We ran DFT (r2SCAN) on ScInN2 (Cm) and found that its formation energy is -1.05 eV atom⁻¹.
When C22H16N2 (P2_1/c) (0.5 GPa) is calculated with DD-r2SCANH, the computed electronic band gap is 3.65 eV.
When tantalum niobium titanium carbide (TaNb4TiC3) (Cm) is calculated with DFT (r2SCAN), the formation energy is -0.67 eV atom⁻¹.
When dimorphite (tetraarsenic trisulfide) (-1% isotropic strain within the (001) plane) is calculated with rev-vdW-DF2, the V/N is 25.4 Å3/atom. When unstrained As4S3 (Pnma) is measured, the volume is 26.08 Å³/atom (diffraction).
When C6F4I2 (P2_1/c) (1.5 GPa) is calculated with HSE12, the computed smallest direct gap is 4.415 eV.
When MgGeN2 (Cm) is calculated with SevenNet-l3i5+D3(BJ) (machine-learned potential), the G_Hill is 76.66 GPa, the Hill-averaged Young's modulus is 196.9 GPa, the Hill-averaged Poisson ratio is 0.284, the polycrystalline P-wave velocity is 7.621 km s⁻¹, the transverse sound velocity vt of the polycrystalline aggregate is 4.183 km s⁻¹ and the θD^el is 609.1 K.
We ran MACE-MPA-0 (machine-learned potential) on CeNiSi (I41md) and found that its V/N is 19.0 Å3/atom.
We ran DFT (PBEsol) on Zr6FeBi2 intermetallic (P-62m) and found that its computed electronic band gap is 0.00 eV.
When Mn5SeTe4 (I-4m2) (in the Cd5SeTe4 lattice) is calculated with DFT (PBEsol), the G_Hill is 13.28 GPa, the Hill-averaged Young's modulus is 34.30 GPa, the elastic stiffness coefficient c11 is 47.39 GPa, the elastic stiffness coefficient c12 is 13.45 GPa, the elastic stiffness coefficient c13 is 21.50 GPa and the elastic stiffness coefficient c33 is 39.12 GPa.
We ran DFT (r2SCAN) on IrRh6Zn intermetallic (P4/mmm) (remark: doubtful: the average over energy may be far from the value at the Fermi level itself, and can even change the other way) and found that its near-Fermi-level density of states (DOS, window half-width ≈ 0.2 eV) is 0.898 states/eV per atom.
When iron gold germanide (Fe2Au3Ge) (P6_3/mmc) (in the Fe2Cu3Ge lattice) is calculated with DFT (r2SCAN), the magnetic moment per atom is 0.94 μ_B/atom.
We ran DFT (r2SCAN) on sodium selenate (Cmcm) (under uniaxial strain of -0.75% in the [010] direction) and found that its V/N is 13.6 Å3/atom. Measurements on unstrained Na2SeO4 (Fddd) find a volume of 13.94 Å³/atom (diffraction).
When mercury zirconium fluoride (HgZrF6) (P-31c) is calculated with DFT (PBEsol), the formation energy is -2.85 eV atom⁻¹.
We ran SevenNet-0 (machine-learned potential) on cadmium indium hafnium oxide (CdIn2HfO6) (P-6m2) (remark: without LO-TO splitting) and found that its maximum zone-center phonon frequency (no LO-TO splitting) is 705 cm⁻¹.
We ran MACE-MPA-0 (machine-learned potential) on barium titanium sulfide (Pm-3m) and found that its G_Hill is 33.38 GPa, its Hill-averaged Young's modulus is 85.69 GPa, its elastic stiffness coefficient c11 is 113.7 GPa, its elastic stiffness coefficient c12 is 42.02 GPa, its elastic stiffness coefficient c44 is 31.83 GPa and its Hill-averaged Poisson ratio is 0.283.
When TaV3Au8 intermetallic (Immm) is calculated with hybrid DFT (HSE06) (remark: doubtful: it includes the strain energy of another functional's geometry), the formation energy is -0.06 eV atom⁻¹.
When O3-sodium cobalt oxide (R-3m) (under uniaxial strain of +1% in the [1-100] direction) is calculated with WC, the computed smallest direct gap is 0.823 eV.
We ran TM on Pd4AuIn (C2/m) and found that its near-Fermi-level density of states (DOS, window half-width ≈ 0.2 eV) is 0.473 states/eV per atom.
When cesium potassium antimonide (CsKSb3) (Fmmm) is calculated with DFT (PBEsol) (remark: without LO-TO splitting), the maximum zone-center phonon frequency (no LO-TO splitting) is 185 cm⁻¹.
When Pd7Al intermetallic (I4/mmm) is calculated with PET-OMAD-S (machine-learned potential), the formation energy is -0.34 eV atom⁻¹.
We ran rev-vdW-DF2 on Ge2PbCl7F (Cm) and found that its V/N is 28.6 Å3/atom.
We ran SevenNet-l3i5 (machine-learned potential) on palladium nickel silicide (PdNiSi) (P4/nmm) and found that its bulk elastic modulus is 202 GPa.
We ran BEEF-vdW on zirconium titanium telluride (ZrTiTe6) (P-1) and found that its computed electronic band gap is 0.00 eV.
When TiV15 intermetallic (Pm-3m) is calculated with PET-OMat-S (machine-learned potential), the lowest optical-branch frequency at the BZ center (negative for an imaginary mode) is 120.9 cm⁻¹.
When SnSi7C2 (Imm2) is calculated with hybrid DFT (HSE06), the formation energy is 0.30 eV atom⁻¹.
When LuCrRh6 (P4/mmm) is calculated with MS0, the V/N is 14.3 Å3/atom.
We ran r2SCAN+rVV10 on W5Se8Te2 (P3m1) (on the lattice of Pt5Se8Te2) and found that its average nearest-neighbor distance ⟨dNN⟩ is 2.607 Å and its average of the 6 shortest interatomic distances from the W site is 2.620 Å.
We ran SevenNet-l3i5 (machine-learned potential) on lutetium nickel silicide (LuNiSi2) (Cmcm) (remark: doubtful: it relaxed to a cell whose proportions differ from the given one's by over 8%) and found that its V/N is 15.6 Å3/atom.
We ran DFT (PBEsol) on Rb2CoF4 (I4/mmm) (spins alternating (001) planes) and found that its near-Fermi-level density of states (DOS, window half-width ≈ 0.4 eV) is 0.512 states/eV per atom, its maximum local spin moment is 2.615 μ_B and its energy difference ΔE relative to the calculation started from ferromagnetic (FM) order is -0.88 meV per Co atom.
We ran hybrid DFT (HSE06) on manganese titanium chloride (MnTiCl6) (R-3) (under +3.38% shear between [11-20] and [0001]) and found that its average nearest-neighbor distance ⟨dNN⟩ is 2.360 Å, its smallest first-neighbour distance of titanium is 2.336 Å and its largest Ti–ligand distance in the first coordination shell is 2.343 Å.
We ran DFT (PBEsol) on Pd3Co5 (Pmm2) and found that its density is 10.50 g/cm³, its average nearest-neighbor distance ⟨dNN⟩ is 2.485 Å, its a is 2.604 Å, its lattice constant b is 8.314 Å, its c lattice constant is 4.485 Å and its average of the 12 shortest interatomic distances from the Pd site is 2.600 Å.
We ran DFT (PBEsol) on Co3Ru (P-6m2) and found that its formation energy is 0.11 eV atom⁻¹.